First-principles data

Sn3Ge6Si (space group No. 160) by HSE06 → computed E_gap 0.00 eV
perovskite-type Sc3BIn by LDA → computed E_gap 0.00 eV
InGa3P4 (space group Pm) by LDA → computed E_gap 0.98 eV
AuAg3O2 (space group No. 166) by HSE06 → computed E_gap 1.59 eV
VO2 (space group No. 186) by HSE06+D3(BJ) (remark: doubtful) → computed E_gap 1.12 eV [experiment: VO2 (P21/c): optical gap 0.6 eV (threshold of d-d transitions, optical absorption)]
Al2MgO4 spinel (space group No. 227), +1.6% uniaxial strain along [110], other dimensions held by r2SCAN → computed E_gap 6.00 eV
SrBaNa2Sb2 (space group No. 115) by HSE06 → computed E_gap 1.80 eV
monoclinic ZrO2 (space group P21/c), at 5 GPa by HSE03 → computed E_gap 5.13 eV [experiment: ZrO2 (monoclinic, P21/c) at ambient pressure: band gap 5.83 eV (direct)]
InAl3AsSb3 (space group R3m), on the lattice of GaAl3AsSb3 by GW (G₀W₀@r²SCAN) → computed E_gap 0.68 eV
Ta2O5 (space group Cmmm), -1% biaxial strain in the (001) plane by rMGGAC → computed E_gap 2.79 eV [experiment: unstrained Ta2O5 (phase not stated): band gap 4.0 eV (approximate)]
NaAsS2 (space group R-3m), on the lattice of NaAsSe2 by vdW-DF-cx → computed E_gap 0.79 eV [experiment: unstrained NaAsS2 (P21/c): band gap 2.23 eV]
RhAlF6 (space group No. 148) by rev-vdW-DF2 → computed E_gap 1.84 eV
ZnHgMg2Se4 (space group No. 156), on the lattice of Mg2HgZnS4 by HSE06 → computed E_gap 1.95 eV
CdHg3STe3 (space group Amm2), -0.8% biaxial strain in the (001) plane by GAM → computed E_gap 0.00 eV
KNaZrCl6 (space group I-4) by HSE06 → computed E_gap 4.91 eV
BSe (space group No. 160), on the lattice of BS by GW (G₀W₀@r²SCAN) → computed E_gap 2.36 eV
SnSSe (space group I212121) by mTASK → computed E_gap 3.00 eV [experiment: SnSSe (alloy, P-3m1): band gap 1.59 eV (nanostructure, diffuse reflectance)]
MoCa2O5 (space group No. 5), at 9 GPa by AK13 → computed E_gap 3.28 eV
HgAg2Cl2Br2 (space group No. 5), +1.12% shear strain between [001] and [010] by HSE06 → computed E_gap 2.55 eV
Ca2Sb2O7 (space group No. 12) by HSE06 → computed E_gap 4.40 eV [experiment: Ca2Sb2O7 (Imma): band gap 4.02 eV]
TaSeS (space group No. 10), on the lattice of PtSeS by HSE12s → computed E_gap 0.00 eV [experiment: unstrained TaSeS (1T, P-3m1): band gap 0 eV (a metal, no gap)]
GaIn3Se2S2 (space group No. 160), +3% uniaxial strain along [11-20], other dimensions held by HSE06+D3(BJ) → computed E_gap 1.23 eV
B2S3 (space group No. 36) by HSE06 → computed E_gap 3.04 eV [experiment: B2S3 (phase not stated): band gap 3.7 eV]
Cs2H2SSe (space group No. 1) by PBEsol → computed E_gap 2.86 eV
InGaAlP3 (space group P3m1), +1.5% biaxial strain in the (0001) plane, other dimensions held by DD-RSH-CAM → computed E_gap 1.80 eV
CsNO3 (space group No. 155) by HSE06 → computed E_gap 5.12 eV
Ca3BPO3 (space group No. 194) by DD-r²SCANH → computed E_gap 4.09 eV
KMgBiBr6 (space group P312) by LDA → computed E_gap 3.26 eV
Si5C (space group No. 119), +2.25% biaxial strain in the (001) plane, other dimensions held by N12-SX (remark: doubtful) → computed E_gap 0.27 eV
GaAgTeS (space group No. 24) by LDA → computed E_gap 0.44 eV
Cu3Zn5 (space group Cmmm) by HSE06 → computed E_gap 0.00 eV
Mg3VSe4 (space group No. 215) by PBEsol+DMFT → computed E_gap 0.00 eV